DFT results

Calculations on cubic WIrNi4 (F-43m) with MACE-MPA-0 (machine-learned potential) yield a volume of 12.0 Å³ per atom. Calculations on tetragonal SbVO4 (I4_1/a) with TM yield a volume of 11.9 Å³ per atom. When ZnGeP2 (I-42d) is measured, the volume is 20.05 Å³/atom (diffraction). Calculations on chalcopyrite-type ZnGeP2 with PET-OMat-S (machine-learned potential) yield a volume of 20.5 Å³ per atom. Calculations on tetragonal AlB2As3 (I-4m2) with MACE-MPA-0 (machine-learned potential) yield a volume of 16.7 Å³ per atom. With DFT-PBEsol, we obtain for orthorhombic HfNb2Ge (Cmcm) a volume of 17.8 Å³ per atom. Calculations on rhombohedral MgLaPd2 (R-3m) with SevenNet-0 (machine-learned potential) yield a volume of 22.0 Å³ per atom. With DFT (LDA), we obtain for monoclinic ordered Mg0.5Cd0.5Te (C2/m) a volume of 26.0 Å³ per atom. In experiments on AuCu (P4/mmm), the volume is 14.39 Å³/atom (diffraction). With PET-OMat-S (machine-learned potential), we obtain for AuCu I a volume of 14.9 Å³ per atom. Calculations on cubic Sr2Ca6Ir (Fm-3m) with DFT (r2SCAN) yield a volume of 41.6 Å³ per atom. Calculations on orthorhombic ordered Zr2.5Ti0.5O4 (Cmmm) with DFT-PBEsol yield a volume of 11.8 Å³ per atom. Calculations on monoclinic Be2Si2SbAs3 (C2) with hybrid DFT (HSE06) yield a volume of 20.1 Å³ per atom. With MACE-MPA-0 (machine-learned potential), we obtain for SrSn2Te3 (Immm) a volume of 34.9 Å³ per atom.